DFT results

## C18H12N2O2 (space group C2), at 2 GPa
r2SCAN+D3(BJ) results
volume per atom: 8.7 A^3/atom

## cubic Sr3WO6 (space group Fm-3m, No. 225)
PET-MAD-S 1.6 (machine-learned potential) results
remark: without LO-TO splitting
top zone-centre optical mode: 885 cm-1

## 2H-NbS2, uniaxial strain ε = -1% along [11-20]
rev-vdW-DF2 results
volume per atom: 18.7 A^3/atom

## Co (space group Fm-3m), -2% uniaxial strain along [001]
PBEsol+DMFT results
largest local d moment surviving at long times in the paramagnet: 0.652 μB
maximum short-time (τ = 0) d-shell moment: 1.588 μB
quasiparticle mass enhancement 1/Z: 2.076

## RbAlAsH (space group P63mc)
r2SCAN+D3(BJ) results
remark: doubtful: it includes the strain energy of another functional's geometry
ΔHf: -0.59 eV atom⁻¹

## tetragonal Rh2CoAl3 (space group P4/mmm, No. 123)
PBEsol+SOC results
DOS near EF (about ±0.2 eV): 0.305 states/eV per atom
highest spin magnetic moment among all atomic sites: 0.276 μB
largest orbital moment magnitude on any atom: 0.015 μB

## InAlP2 (space group P-4m2)
DFT (r2SCAN) results
orientationally averaged effective hole mass (harmonic average): 0.283 m_0

## monoclinic S (space group P21/c, No. 14), P = 1.5 GPa
GW (G₀W₀@r2SCAN) results
theoretical band gap: 3.62 eV
lab value: S (Fddd) at ambient pressure: band gap = 2.65 eV (298 K)

## orthorhombic LiCuAg2Cl4 (space group Amm2, No. 38)
DFT (LDA) results
volume per atom: 21.0 A^3/atom

## triclinic C36H30N4 (space group P-1, No. 2), P = 2 GPa
rVV10 results
lowest zone-center optical phonon frequency (negative if imaginary): 63.36 cm-1

## cubic Cu3CaTe4 (space group P-43m, No. 215)
hybrid DFT (HSE06) results
theoretical band gap: 0.00 eV

## TaCu3 (space group P-6m2)
DFT (r2SCAN) results
bulk modulus K: 154 GPa

## tetragonal CoPd6Al (space group P4/mmm, No. 123)
PET-OMat-S (machine-learned potential) results
remark: not the ground state
bulk modulus K: 159 GPa

## rhombohedral BaPb3 (space group R-3m, No. 166), (0001) plane strained biaxially by -1.6%
optB88-vdW results
volume per atom: 36.0 A^3/atom

## tetragonal Pd9Ni2Au (space group P4/mmm, No. 123)
DFT-PBEsol results
volume per atom: 14.1 A^3/atom

## layered hexagonal MgMoN2
AM05 results
volume per atom: 9.6 A^3/atom
lab value: volume = 9.68 Å³/atom (298 K, diffraction)

## orthorhombic Cu2SnSiP4 (space group Aem2, No. 39)
PET-OMAD-S (machine-learned potential) results
polycrystalline transverse sound velocity: 2.196 km s⁻¹
elastic Debye temperature θD: 277.0 K

## hexagonal MgTa4InC2 (space group P-6m2, No. 187)
WC results
DOS near EF (about ±0.2 eV): 0.420 states/eV per atom

## cubic MgVRh2 (space group Fm-3m, No. 225)
PBEsol+DMFT results
largest local d moment surviving at long times in the paramagnet: 0.736 μB
maximum short-time (τ = 0) d-shell moment: 1.997 μB
quasiparticle mass enhancement 1/Z: 1.472

## tetragonal Pb3Zn2S5 (space group I4/mmm, No. 139)
TASK results
orientationally averaged effective hole mass (harmonic average): 0.437 m_0

## trigonal B4NP2Sb (space group P3m1, No. 156)
hybrid DFT (HSE06) results
DOS near EF (about ±0.2 eV): 0.052 states/eV per atom

## trigonal Nb2ReS4Se2 (space group P3m1, No. 156)
HSE06+D3(BJ) results
DOS near EF (about ±0.2 eV): 0.402 states/eV per atom
highest spin magnetic moment among all atomic sites: 0.825 μB

## rhombohedral Sc3GaAl3N7 (space group R3m, No. 160)
WC results
orientationally averaged effective hole mass (harmonic average): 0.627 m_0

## Sb3AsS3 (space group R-3m)
rev-vdW-DF2 results
remark: doubtful: the reference from which the result counts may be unsound
ΔHf: -0.25 eV atom⁻¹

## tetragonal Al4P3Bi (space group I-42m, No. 121)
PET-OMAD-S (machine-learned potential) results
elastic stiffness c44: 45.98 GPa
polycrystalline Poisson's ratio ν (Hill average): 0.283
speed of sound (longitudinal, polycrystalline): 5.568 km s⁻¹
polycrystalline transverse sound velocity: 3.062 km s⁻¹
elastic Debye temperature θD: 358.8 K

## Li2O (space group Pnma), at 16 GPa
hybrid DFT (HSE06) results
CBM effective mass: 0.93 m_0

## awaruite (Ni3Fe)
PET-OMat-S (machine-learned potential) results
speed of sound (longitudinal, polycrystalline): 5.739 km s⁻¹
polycrystalline transverse sound velocity: 3.298 km s⁻¹
elastic Debye temperature θD: 490.3 K
lab value: Ni3Fe (phase not stated): Debye temperature = 400 K (calorimetric, approximate value, specific heat)

## CsCrSe2 (space group R-3m)
OFR2 results
magnetic moment: 0.75 μB/atom

## monoclinic AuSn4P2 (space group C2/m, No. 12)
DFT (r2SCAN) results
volume per atom: 24.9 A^3/atom

## tetragonal TaAu5 (space group P4/mmm, No. 123)
EAM (force field) results
remark: doubtful: it relaxed to a cell whose proportions differ from the given one's by over 8%; without LO-TO splitting
top zone-centre optical mode: 123 cm-1

## trigonal CoPd2CuSn4 (space group P3m1, No. 156)
HISS results
theoretical band gap: 0.00 eV

## rhombohedral Ti2Co3Ga (space group R-3m, No. 166)
DFT-PBEsol results
volume per atom: 12.4 A^3/atom